Calculated properties

PET-OMat-S (machine-learned potential) gives hexagonal Ga2InSb3 [#186] a bulk modulus B_0 of 40 GPa.

HSE06 gives 4H-carborundum (initialized in form 1 of P63mc) a theoretical smallest valence-to-conduction band gap at the same k-point of 4.449 eV. In the lab, SiC (cubic, F-43m) shows a smallest direct gap of 6.0 eV (300 K).

PBEsol predicts that orthorhombic IrO5W [#38] ((001)-plane biaxial strain: -0.8%) has an electronic density of states near the Fermi level (within about 0.2 eV) of 0.235 states/eV per atom, an energy relative to the unstrained structure of 3.220 meV atom⁻¹ and a direction-averaged in-plane stress σ_ip (positive for tension) of -4.890 GPa.

HSE06 gives InTaAs2Cl2 [Pm] (+0.8% biaxial strain in the (001) plane) a theoretical band gap of 0.00 eV.

PBE+D3(BJ) gives gold (Au) (at 12 GPa) a mean atomic volume of 16.4 Å³ per atom. When Au (Fm-3m) at ambient pressure is measured, the volume is 16.88 Å³/atom (293 K, diffraction).

revPBE+D3(BJ) predicts that Cd4CuGaO6 [P2/m] (remark: doubtful) has an electronic density of states near the Fermi level (within about 0.4 eV) of 0.135 states/eV per atom.

PBEsol predicts that TiSiC2 [P3m1] has a theoretical band gap of 1.09 eV.

WC predicts that cubic GaIn [#221] has an electronic density of states near the Fermi level (within about 0.2 eV) of 0.407 states/eV per atom.

LAK predicts that MgSnO2 [Imma] (-1.2% uniaxial strain along [010]) has an effective mass of electrons of 0.88 mₑ.

PBE gives TaSiCSn [P3m1] a crystallographic density D_x of 8.646 g/cm³, an average distance from each atom to its closest neighbor of 2.271 angstrom, a cell length a of 3.095 angstrom, a c-axis length of 15.74 angstrom and a mean radius of the first coordination shell around the tantalum site of 2.995 angstrom.

PBEsol predicts that rhombohedral Ba2NdO6Sb [#148] (-3.6% axial strain in the [0001] direction) has a net magnetization of 0.30 μB per atom.

HSE06@PBE gives Mo2S3Se [P-3m1] a theoretical band gap of 0.90 eV. In the lab, Mo2S3Se (alloy, P63/mmc) shows an optical gap of 1.79 eV (1 layer, photoluminescence).

PET-OMat-S (machine-learned potential) predicts that monoclinic P2Pb2S7 [#5] (-1% axial strain in the [001] direction) (remark: doubtful: it relaxed to a cell whose proportions differ from the given one's by over 8%) has a mean atomic volume of 27.7 Å³ per atom.

PBE gives TiNb3Co4 [P4/mmm] (-2% biaxial strain in the (001) plane) a theoretical band gap of 0.00 eV.

r2SCAN predicts that platinum (Pt) has a bulk modulus B_0 of 274 GPa. Experiment gives it a bulk modulus of 277 GPa (isothermal).

HSE06@PBE gives tetragonal K2O6SbTa [#123] a theoretical band gap of 2.40 eV.

PET-OMAD-S (machine-learned potential) predicts that orthorhombic CN2TaV2 [#38] ((001)-plane biaxial strain: -0.8%) has a mean atomic volume of 9.2 Å³ per atom.

SevenNet-0 (machine-learned potential) gives tetragonal As2CaPd2 [#139] a formation enthalpy of -0.75 eV per atom.

PBEsol predicts that a 2D sheet of SeTeW has a cell length a of 3.381 angstrom, an average distance from each atom to its closest neighbor of 2.591 angstrom and a thickness between the outermost atoms of 3.487 angstrom.

LDA gives orthorhombic HfSe8Zr3 [#25] a theoretical band gap of 0.62 eV.

LDA (VWN) gives monoclinic Ge3Ni5 [#15] (at 20 GPa) a theoretical band gap of 0.00 eV.

MACE-MPA-0 (machine-learned potential) predicts that trigonal CMoNZr [#156] has a second-order elastic constant C44 of 82.37 GPa, a ν_VRH of 0.314, a longitudinal wave velocity of the polycrystalline aggregate of 6.966 km s⁻¹, a transverse sound velocity v_t of the polycrystalline aggregate of 3.626 km s⁻¹ and an elastic Debye temperature θ_D of 532.8 K.

PET-OMAD-S (machine-learned potential) gives CdHgZnTe3 [P3m1] a min. optical phonon freq. at Γ (imag. as negative) of 21.33 cm^-1.

r2SCAN gives monoclinic C3Si2Sn [#8] ((001)-plane biaxial strain: -1.5%) an effective mass of electrons of 0.31 mₑ.

Tersoff (force field) gives monoclinic Ge3Si13 [#8] ((001)-plane biaxial strain: +0.8%) a mean atomic volume of 20.7 Å³ per atom.

r2SCAN gives tetragonal tin(IV) oxide (SnO2) [#137] a theoretical smallest valence-to-conduction band gap at the same k-point of 1.832 eV. Measurements on SnO2 (rutile, P42/mnm) find a band gap of 3.8 eV (powder, UV-vis-NIR diffuse reflectance).

PBEsol gives LiAg7 [Fm-3m] a ν_VRH of 0.342, a longitudinal wave velocity of the polycrystalline aggregate of 3.938 km s⁻¹, a transverse sound velocity v_t of the polycrystalline aggregate of 1.929 km s⁻¹ and an elastic Debye temperature θ_D of 252.9 K.

PBE predicts that rhombohedral BGaNSb [#160] (at 9 GPa) has an electronic density of states near the Fermi level (within about 0.2 eV) of 0.114 states/eV per atom.

PBE+D3(BJ) predicts that tetragonal HgI4Zn [#115] (-2.4% axial strain in the [100] direction) has a c-axis length of 12.71 angstrom, a crystallographic density D_x of 5.735 g/cm³, an average distance from each atom to its closest neighbor of 2.728 angstrom, a minimum distance from I to its nearest neighbors of 2.633 angstrom, a longest I–neighbour distance in the first coordination sphere of 2.819 angstrom and a ⟨ε_⊥⟩ of 0.663 %.

revPBE gives orthorhombic CoFe [#65] ((001)-plane biaxial strain: -3%) an electronic density of states near the Fermi level (within about 0.2 eV) of 0.797 states/eV per atom, a spin polarisation in the vicinity of the Fermi level of -61.53 %, a largest atomic spin magnetic moment of 2.629 μB, an energy relative to the unstrained structure of 27.54 meV atom⁻¹ and a direction-averaged in-plane stress σ_ip (positive for tension) of -13.47 GPa. When unstrained CoFe (Pm-3m) is measured, the ordered moment is 2.8 μB (for Fe, ordered alloy, approximate, neutron diffraction and magnetization).

PBE predicts that cubic CdCo4MgO8 [#216] ((110)-plane biaxial strain: +0.75%) has an energy relative to the unstrained structure of 0.945 meV atom⁻¹ and a direction-averaged in-plane stress σ_ip (positive for tension) of 2.175 GPa.

BLYP predicts that monoclinic Cd4S4SeZn [#8] (+2.4% axial strain in the [010] direction) has a mean atomic volume of 26.6 Å³ per atom.